Calculated properties

Within r²SCAN, HfGe2O6 (C2/c) is found to have a formation energy per atom of -2.4 eV atom⁻¹.
NbHf5C6 (C2/m) was studied in r²SCAN, where its formation energy per atom equals -1.0 eV atom⁻¹.
Within r²SCAN, a randomly substituted solid solution of Y0.125Bi0.875VO4 (I4_1/amd) is found to have a formation energy per atom of -2.3 eV atom⁻¹.
Pt2Ba3 (R-3m) was studied in r²SCAN+rVV10, where its formation energy per atom equals -0.7 eV atom⁻¹.
Within r²SCAN, a randomly substituted solid solution of SrGaAl3O7 (C2/c) is found to have a formation energy per atom of -3.1 eV atom⁻¹.
CuInS2 (Pna21) was studied in r²SCAN, where its formation energy per atom equals -0.6 eV atom⁻¹. Experimentally, CuInS2 (I-42d) has a formation enthalpy of -222 kJ/mol, or -0.574 eV per atom (give or take 0.034, from 902 to 1,110 K, by Knudsen-cell mass spectrometry).
NpRbBr6 (C2/m) was studied in r²SCAN+rVV10, where its formation energy per atom equals -1.5 eV atom⁻¹.
A random alloy of Y2.5Lu2.5Ge3 (P63/mcm) was studied in r²SCAN, where its formation energy per atom equals -0.9 eV atom⁻¹.
Ti4SrBa3O12 (I4mm) was studied in r²SCAN, where its formation energy per atom equals -3.4 eV atom⁻¹.
Al4IrNiCo2 (R-3m) was studied in r²SCAN, where its formation energy per atom equals -0.7 eV atom⁻¹.
Within r²SCAN, a randomly substituted solid solution of Mg0.5Tb0.5S (Fm-3m) is found to have a formation energy per atom of -1.9 eV atom⁻¹.
Within r²SCAN+rVV10, Ag2CeI8 (C2/m) is found to have a formation energy per atom of -0.6 eV atom⁻¹.